When Na<sub>3</sub>MoO<sub>4</sub>Cl in P4/nmm, #129 is calculated with r²SCAN0, the theoretical min. direct gap is 7.22 eV.

We ran CAM-B3LYP on B1 LiH (on the r2SCAN structure) and found that its theoretical min. direct gap is 7.28 eV.

We ran B3LYP on AgBiP<sub>2</sub>Se<sub>6</sub> in R-3, #148 (on the r2SCAN+rVV10 structure) (remark: it relaxed far from the starting structure) and found that its theoretical min. direct gap is 2.41 eV. Experiment gives it a smallest direct gap of 1.67 eV (20 K, micro-thermoreflectance).

We ran LC-ωPBE on LiFePO4 in Pnma (on the r2SCAN+U structure) and found that its theoretical min. direct gap is 10.18 eV.